* AgLiMnAsTe₄ [No. 82]: LAK electronic density of states near the Fermi level (within about 0.2 eV) 0.099 states/eV per atom, DOS spin polarization near EF -42.61 %, highest spin moment of any atom 4.239 Bohr magnetons
* SrAuAg [No. 12]: OFR2 electronic density of states near the Fermi level (within about 0.2 eV) 0.322 states/eV per atom
* Ni₆AgAu [No. 123], moments aligned ferromagnetically: r²SCAN enthalpy of formation 0.17 eV per atom
* Pb₂MgNSb [No. 123]: RPA@r2SCAN enthalpy of formation 0.06 eV per atom
* I [No. 139]: r2SCAN+D3(BJ) V/N 38.8 Å³ per atom; vs measured: I (Cmce): volume 41.15 Å³/atom (100 K, diffraction)
* Ti2V3Mo [R-3m]: optB88-vdW electronic density of states near the Fermi level (within about 0.2 eV) 1.690 states/eV per atom
* UMn₂ [No. 74]: HSEsol electronic density of states near the Fermi level (within about 0.2 eV) 0.945 states/eV per atom
* Hf₄ZrSSe₉ [No. 156]: vdW-DF2 theoretical smallest valence-to-conduction band gap at the same k-point 0.989 eV
* InB4P3N2 [R3m]: rev-vdW-DF2 electronic density of states near the Fermi level (within about 0.2 eV) 0.129 states/eV per atom
* Ru₂Co₂Ag [No. 107]: rVV10 electronic density of states near the Fermi level (within about 0.2 eV) 1.289 states/eV per atom, DOS spin polarization near EF 5.30 %, highest spin moment of any atom 0.700 Bohr magnetons
* ScTi₃Bi₂P₂ [No. 164], ordered P3m1 structure with 2% unlike-atom pairs: PBEsol (remark: doubtful: a label or description may not fit the structure that was computed) electronic density of states near the Fermi level (within about 0.4 eV) 0.591 states/eV per atom, energy relative to the P3m1 ordering with 24% unlike pairs -7.828 meV atom⁻¹
* CsK₂Cl₃ [No. 164]: vdW-DF-cx V/N 34.5 Å³ per atom
* Ti₄CrMoNi₂ [No. 123]: HSE06 enthalpy of formation -0.09 eV per atom
* C₁₂H₂₀CoN₂O₁₂ [No. 12], 1.5 GPa: optB88-vdW magnetic moment per atom 0.06 μ_B/atom
* C12H4F4Cl2O2 [P-1]: GAM (remark: doubtful: it includes the strain energy of another functional's geometry) enthalpy of formation -0.48 eV per atom
* W₂PtAl₃ [No. 166]: r²SCAN electronic density of states near the Fermi level (within about 0.2 eV) 0.470 states/eV per atom
* CdAuF₅ [No. 2]: PBEsol theoretical density 5.798 g/cc, average nearest-neighbor distance ⟨dNN⟩ 1.976 Å, a 4.179 Å, c-axis lattice parameter 5.863 Å, mean Cd-site bond distance (CN = 6) 2.236 Å
* LiFeI4 [P2/m], spins alternating (100) planes: vdW-DF-cx (remark: doubtful: it includes the strain energy of another functional's geometry) relative energy vs. the run started from ferromagnetic order -20.39 meV per Fe atom
* Zr₂Ti₂BiSb [No. 107]: PBEsol enthalpy of formation -0.53 eV per atom
* RuCo4Ni3 [Pmmm]: MACE-MPA-0 (machine-learned potential) minimum optical phonon frequency ω_min at the Γ point (imaginary modes negative) 131.4 1/cm
* TiFe₂Cd [No. 123]: SevenNet-0 (machine-learned potential) (remark: doubtful: it relaxed to a cell whose proportions differ from the given one's by over 8%) minimum optical phonon frequency ω_min at the Γ point (imaginary modes negative) 100.1 1/cm
* Pt2Sn3 [P21/m]: r²SCAN electronic density of states near the Fermi level (within about 0.2 eV) 0.332 states/eV per atom, energy difference ΔE with respect to the P63/mmc phase 64.13 meV atom⁻¹
* TeO₃ [No. 182]: HSE06 theoretical bandgap energy 1.84 eV; vs measured: TeO3 (VF3-type rhombohedral (phase I, beta-TeO3), R-3c): band gap 3.25 eV (powder)
* Mn₂Au₄Ni₃ [No. 12]: HSE06 theoretical bandgap energy 0.00 eV